Calculations on VPt8 (space group I4/mmm) with PBEsol yield a volume of 14.7 Å³/atom.

Calculations on tetragonal W₄Ni (space group I4/m, #87) with r2SCAN yield a volume of 15.1 Å³/atom.

Calculations on orthorhombic Mg₃LuTe₄ (space group Cmmm, #65) with r2SCAN yield a volume of 27.2 Å³/atom.

With vdW-DF, we obtain for hexagonal strontium nickelate (at 9 GPa) a volume of 11.8 Å³/atom.

With MACE-MPA-0 (machine-learned potential), we obtain for orthorhombic Zr₃AlN (space group Cmcm, #63) (-1.5% uniaxial strain along [001]) a volume of 17.2 Å³/atom.

With MACE-MPA-0 (machine-learned potential), we obtain for rhombohedral Co₂Pt₃Ni₂ (space group R3m, #160) a volume of 13.4 Å³/atom.

Calculations on rhombohedral potassium tribromide (space group R3̄m, #166) with r2SCAN yield a volume of 47.0 Å³/atom.

Calculations on V4Pt (space group Fmmm) (at 12 GPa) with PBEsol yield a volume of 12.8 Å³/atom.

With MACE-MPA-0 (machine-learned potential), we obtain for ZrMnGe (space group I4/mmm) a volume of 16.8 Å³/atom.

Calculations on tetragonal NiSiP₂ (space group P4̄m2, #115) (C222 order) with r2SCAN yield a volume of 16.6 Å³/atom.

Calculations on Mn3Co2Ni7 (space group Pmmm) (-2.25% uniaxial strain along [100]) with PBEsol yield a volume of 10.6 Å³/atom.

With r2SCAN+D4, we obtain for monoclinic tetrathiafulvalene (C₆H₄S₄) (+1% biaxial strain in the (001) plane) a volume of 13.9 Å³/atom. Experiment gives unstrained C6H4S4 (P21/c) a volume of 14.38 Å³/atom (290 K, diffraction).

Calculations on TaIrGe (space group P-42m) with PBEsol yield a volume of 18.0 Å³/atom.

With HSE06, we obtain for Au7Ge (space group Fm-3m) a volume of 17.7 Å³/atom.

Calculations on Be2F3I (space group Cm) (+0.5% uniaxial strain along [010]) with HSE06+D3 yield a volume of 20.2 Å³/atom.

With PBEsol, we obtain for monoclinic SrCaIrGaO₆ (space group Cm, #8) (-2% uniaxial strain along [001]) a volume of 11.5 Å³/atom.

With vdW-DF-C09, we obtain for orthorhombic ScAl₂Ga₂N₅ (space group Imm2, #44) a volume of 11.7 Å³/atom.

Calculations on triclinic Fe₈Pt₆CoPd (space group P1̄, #2) (at 20 GPa) with r2SCAN yield a volume of 12.6 Å³/atom.

With HSE06, we obtain for Na2AlH5 (space group P4/mmm) (+3.6% biaxial strain in the (110) plane) a volume of 12.6 Å³/atom.

With SG4, we obtain for monoclinic Sc₄As₂Se₃ (space group C2/m, #12) a volume of 21.9 Å³/atom.

With r2SCAN, we obtain for NiMn2NbO6 (space group P1) a volume of 10.8 Å³/atom.

Calculations on tetragonal MgAu₅P (space group P4/mmm, #123) with PBEsol yield a volume of 17.3 Å³/atom.

With r2SCAN, we obtain for orthorhombic NiCuAl₃ (space group Imm2, #44) a volume of 13.0 Å³/atom.

Calculations on cubic Ca₂HgSn (space group Fm3̄m, #225) with AM05 yield a volume of 27.2 Å³/atom.

With r2SCAN, we obtain for trigonal SnPdTe₃Se (space group P3m1, #156) (+0.75% biaxial strain in the (0001) plane) a volume of 27.1 Å³/atom.

Calculations on Cs3ReH6 (space group Fm-3m) with PET-OMat-S (machine-learned potential) yield a volume of 20.6 Å³/atom.

With r2SCAN, we obtain for Hf2NbB6 (space group P6/mmm) a volume of 9.6 Å³/atom.

Calculations on CH6F6N3As (space group R-3m) (at 3 GPa) with r2SCAN+rVV10 yield a volume of 8.3 Å³/atom.

Calculations on TiVB2 (space group Pmc21) (at 5 GPa) with r2SCAN yield a volume of 9.6 Å³/atom.

With r2SCAN, we obtain for HfPd3 (space group Pm-3m) a volume of 15.7 Å³/atom. As measured, HfPd3 (P63/mmc) has a volume of 15.57 Å³/atom (diffraction).

With PBEsol, we obtain for orthorhombic WMn₂AlB₄ (space group Pmmm, #47) a volume of 9.1 Å³/atom.

Calculations on triclinic Zn₃Cu₃S₅Se (space group P1, #1) with SevenNet-l3i5 (machine-learned potential) yield a volume of 19.5 Å³/atom.